First-principles data

| compound | space group | case | observed | functional | remark | result |
|---|---|---|---|---|---|---|
| Sc₂TiGa | P4/mmm, no. 123 | - | - | SevenNet-l3i5 (machine-learned potential) | - | formation enthalpy -0.24 eV atom⁻¹ |
| Ni₃InSn₂ | P6/mmm, no. 191 | ε_biax = +3% in the (0001) plane | - | WC | - | N(E) within ~0.2 eV of EF 0.377 states/eV per atom |
| Sb2InGaS6 | R3 | - | - | PET-OMat-S (machine-learned potential) | - | formation enthalpy -0.34 eV atom⁻¹ |
| CdI2-type SiS₂ | P-3m1, no. 164 | +3% biaxial (0001) strain at constant perpendicular cell length | unstrained SiS2 (bulk chain structure of edge-sharing tetrahedra, Ibam): highest zone-centre phonon 630 cm⁻¹ (Raman) | r2SCAN+D3(BJ) | without LO-TO splitting | highest Γ-point phonon frequency 545 1/cm |
| NbS₂ | R-3m, no. 166 | 1.5 GPa | - | LDA | - | N(E) within ~0.2 eV of EF 0.530 states/eV per atom; average Fermi velocity 4.876 10⁵ m/s |
| SbTaO4 | Pnc2 | - | SbTaO4 (Pna21): band gap 3.7 eV (powder, diffuse reflectance) | PBEsol | - | computed band-gap energy 2.72 eV |
| WGe2 | I4/mmm | -0.75% uniaxial strain along [100] | - | PBEsol | - | N(E) within ~0.2 eV of EF 0.289 states/eV per atom; average Fermi velocity 4.641 10⁵ m/s; elastic strain energy 0.769 meV/atom; stress along the uniaxial loading direction (positive for tension) -2.170 GPa |
| HfSn₂Se₆ | C2/m, no. 12 | at the lattice parameters of TiSn₂Se₆ | - | r2SCAN+rVV10 | - | softest optical mode frequency at q = 0 (negative if unstable) 28.65 1/cm |